Calculations on Li$_{2}$CuF$_{4}$ (lithium copper fluoride) [Fd$\bar{3}$m, #227] with r2SCAN+rVV10 yield a volume of 10.0 Å³ per atom. Calculations on Ta2SiTe4 [P21/c] with r2SCAN+rVV10 yield a bulk modulus of 41 GPa. With r2SCAN+rVV10, we obtain for MgAl$_{3}$As$_{3}$Te [P3m1, #156] a calculated least direct gap of 1.80 eV. With r2SCAN+rVV10, we obtain for copper(I) dicyanamide [Cmcm, #63] a magnetic moment of 0.00 μB per atom. Calculations on CaTi$_{4}$SiN$_{3}$ [Cmcm, #63] with r²SCAN yield a magnetic moment of 0.00 μB per atom. With r²SCAN, we obtain for the (91$\bar{2}$) surface plane of ZnGa$_{5}$TiN$_{7}$ (zinc gallium titanium nitride) [Cm, #8] a surface energy of 1.93 J/m². With the study of doping limits (r2SCAN, against HSE06's band edges), we obtain for TiNiSn [F-43m] a p-type doping limit above the valence-band top of -0.23 eV and a n-type doping limit below the conduction-band bottom of -0.79 eV. Calculations on Sr$_{2}$TeBr$_{2}$ [P$\bar{3}$m1, #164] with r2SCAN+rVV10 yield a volume of 34.9 Å³ per atom. Calculations on AgZn2AlSe4 [I-42m] with HSE06 yield a volume of 23.9 Å³ per atom. With HSE06, we obtain for Zn$_{4}$B$_{6}$O$_{13}$ [I$\bar{4}$3m, #217] a calculated least direct gap of 5.70 eV. In the lab, Zn4B6O13 (I-43m) shows a band gap of 5.71 eV (UV cutoff edge in transmission). Calculations on TiFe$_{40}$Zn$_{7}$ intermetallic [Cm, #8] with r²SCAN (remark: the magnetic order is undecided) yield a magnetic moment of 2.18 μB per atom. Calculations on CaIn$_{2}$Te$_{2}$Se$_{2}$ [R$\bar{3}$m, #166] with HSE06+D3 yield a volume of 31.6 Å³ per atom. With r²SCAN, we obtain for Ir$_{5}$Au$_{2}$Ga$_{5}$ intermetallic [P4mm, #99] a magnetic moment of 0.00 μB per atom. With r²SCAN, we obtain for Ho$_{4}$PtTl intermetallic [F$\bar{4}$3m, #216] a volume of 26.3 Å³ per atom. Calculations on Zr$_{2}$GeSeS$_{4}$ [R3m, #160] (start: r²SCAN) with G0W0@r2SCAN yield a least direct gap by G0W0 from r2SCAN of 2.10 eV and an excess of the least direct gap over the band gap by G0W0 from r2SCAN of 0.50 eV. Calculations on CuAu intermetallic [Cmmm, #65] with r²SCAN yield a density of 14.92 g/cm³, a cohesive energy of 3.72 eV/atom and a states at Fermi level of 0.286 per eV per atom. In the lab, CuAu (tetra-auricupride, P4/mmm) shows a density of 15.03 g/cm³. With r²SCAN, we obtain for the (001) surface of SrGe [P21/c] a surface energy of 0.65 J/m². With RPBE, we obtain for the (111) surface of MnCo7 [Fm-3m] an adsorption energy of O by RPBE of -0.30 eV. With HSE06+D3, we obtain for CuAlSi2P4 [I-4] a volume of 17.9 Å³ per atom. With r²SCAN, we obtain for Co$_{3}$Ni$_{2}$CuTe$_{2}$ (cobalt nickel copper telluride) [P3m1, #156] a bulk modulus of 45 GPa. Calculations on ZnGa$_{2}$SnAs$_{4}$ (zinc gallium tin arsenide) [I$\bar{4}$2m, #121] with r2SCAN+rVV10 yield a binding energy of a hydrogen-like donor of 2.7 meV, an orbital radius of a hydrogen-like donor of 181.5 Å and a static permittivity that screens a point charge of 14.5. Calculations on Zn$_{2}$GaO$_{2}$N(010) [Cmc2$_{1}$, #36] with RPBE yield an adsorption energy of H by RPBE of 0.19 eV, an adsorption energy of OH by RPBE of 1.22 eV and an adsorption energy of H less that of OH by RPBE of -1.03 eV. Calculations on YAgSe$_{2}$ (yttrium silver selenide) [Pnma, #62] with r²SCAN yield a calculated least direct gap of 2.27 eV. Calculations on palladium disulfide [P2$_{1}$/c, #14] with r2SCAN+rVV10 yield a magnetic moment of 0.00 μB per atom.